DFT results

crystal & space group & experiment & theory & result \\
\hline
Y$_{2}$WO$_{6}$ & C2/c & Y2WO6 (P212121): volume = 13.01 Å³/atom (diffraction) & r²SCAN+rVV10 & volume 13 Å³/atom \\
Mg$_{2}$Rh$_{4}$TlSn & I4$_{1}$/amd & - & DFT (r2SCAN) & magnetic moment 0.0 μB/atom \\
Au2BrF & Cmm2 & - & r²SCAN+rVV10 & static dielectric constant 8 \\
TiTa$_{3}$S$_{8}$ & P-3m1 & - & DFT (r2SCAN) & share of sunlight that a flat surface absorbs 60 %; transmittance of daylight through a film 200 nm thick 0.0 % \\